Simulation summary

Formula	Space group	Case	Theory	Remark	Result	experiment
β-Si3N4	P63/m	-	PBE+D3(BJ)	-	effective mass of electrons 0.50 m0	Si3N4 (amorphous): electron mass = 0.5 m_e (film, approximate value)
Sr3CdF8	Pm-3m	on the lattice of Ca3CdF8	HSE06@PBE	-	calculated E_gap 7.42 eV	-
AlFe₂Mo	No. 139	+0.75% equibiaxial strain in (001)	EAM (force field)	doubtful	strain energy per atom 0.795 meV per atom; average in-plane stress (tensile positive) 1.237 GPa	-
VTi₃Si₄	No. 47	-	DFT-PBE	-	V/N 14.3 Å³/atom	-
Mg7Mn5O12	P3m1	-	PBE+U	-	cell parameter a 3.079 Å; unit-cell edge length c 30.28 Å	-
AlGa₅N₆	No. 156	-1% [11-20] uniaxial strain	DFT-PBEsol	-	hole effective mass mh* harmonically averaged over directions 0.521 m0; strain energy per atom 1.059 meV per atom; uniaxial stress (tension positive) -2.960 GPa	-
theta-Al₂O₃	-	-	rigid-ion Morse (force field)	-	V/N 8.9 Å³/atom	volume = 9.37 Å³/atom (diffraction)
HgCdTe₂	No. 156	+0.5% [11-20] uniaxial strain	DFT-PBEsol	without LO-TO splitting	ω_max(Γ) 142 cm⁻¹	-
Al5P3As2	R3m	+4.5% biaxial strain in the (0001) plane, other dimensions held	DFT-PBEsol	-	avg. NN distance rNN 2.436 Å; shortest P nearest-neighbour distance 2.402 Å; distance from phosphorus to the furthest atom in its first coordination sphere 2.479 Å	-
ZrSi₃O₈	No. 42	-	SevenNet-0 (machine-learned potential)	-	V/N 21.0 Å³/atom	-
LaFe2SbO6	R32	-	DFT-r2SCAN	not the ground state	magnetic moment per atom 0.95 μB per atom	-
Sn₂Fe	No. 69	+2% [001] uniaxial strain	DFT-PBE	-	magnetic moment per atom 0.00 μB per atom	-